{"formula": "M-YTaO4(010) slab", "case": "5.5 Å film", "xc": "GGA-PBE", "electron affinity [eV]": 3.01}
{"formula": "orthorhombic Mg1 O6 Sn5", "sg": "No. 25", "case": "nanosheet, 2 layers", "xc": "rVV10", "remark": "doubtful", "electron affinity [eV]": 3.53}
{"formula": "monoclinic In2 S1 Te2(010) slab", "sg": "No. 8", "case": "6.4 Å film", "xc": "GGA-PBE", "electron affinity [eV]": 4.07}
{"formula": "monoclinic Ge2 Sb2 Te5(010) slab", "sg": "No. 8", "case": "12.0 Å film", "xc": "GGA-PBEsol", "electron affinity [eV]": 4.16}
{"formula": "pyrite-type OsS2(001) slab", "sg": "No. 205", "case": "11.3 Å film", "xc": "HSE", "electron affinity [eV]": 4.38}
{"formula": "hexagonal La2O3", "sg": "P-3m1", "case": "(0001) surface, 6.0 Å film", "xc": "PBEsol+D3(BJ)+SOC", "electron affinity [eV]": 1.76, "measured": "La2O3 (P-3m1): electron affinity = 1.9 eV"}
{"formula": "cubic Cl6 Cs1 K1 Sn1(110) slab", "sg": "No. 216", "case": "7.4 Å film", "xc": "WC", "electron affinity [eV]": 4.49}
{"formula": "cotunnite (PbCl2)", "sg": "No. 62", "case": "(010) slab, 9.0 Å film", "xc": "DFT-LDA", "electron affinity [eV]": 3.61}
{"formula": "rhombohedral Cd1 Pb1 S1 Te1(11-20) slab", "sg": "No. 160", "case": "6.3 Å film", "xc": "DFT-LDA", "electron affinity [eV]": 3.37}
{"formula": "γ-InSe", "sg": "R3m", "case": "sheet, 1 layer", "xc": "DFT-LDA", "electron affinity [eV]": 4.75, "measured": "InSe (layered, R3m): electron affinity = 4.45 eV (few layers)"}
{"formula": "2H-AlP(11-20) slab", "case": "3.9 Å film", "xc": "GGA-PBEsol", "electron affinity [eV]": 3.86}
{"formula": "trigonal Al1 In1 N4 Y2(11-20) slab", "sg": "No. 156", "case": "7.2 Å film", "xc": "RPBE", "electron affinity [eV]": 1.98}